{"formula": "monoclinic AlCl₃", "sg": "C2/m, no. 12", "xc": "DFT-LDA", "cell volume per atom [Å3/atom]": 20.9, "expt.": "volume = 22.09 Å³/atom (diffraction)"}
{"formula": "orthorhombic BaSrCuO₃", "sg": "Pmmn, no. 59", "xc": "HSE06 hybrid DFT", "remark": "doubtful", "highest spin magnetic moment among all atomic sites [μ_B]": 0.686}
{"formula": "tetragonal Sr₂TiRuO₆", "sg": "P4/mmm, no. 123", "case": "strontium-site scandium, substitution level 1/8", "xc": "DFT (PBE)", "lattice parameter a [Å]": 5.561, "lattice parameter c [Å]": 3.924, "average distance from the dopant site to its 12 nearest neighbors [Å]": 2.667, "ΔV_atom/V_atom [%]": -0.978}
{"formula": "trigonal NiCoPd", "sg": "P3m1, no. 156", "case": "(112̄0) surface plane, 6.6 Å slab", "xc": "DFT (PBE)", "E_surf [J m-2]": 1.77}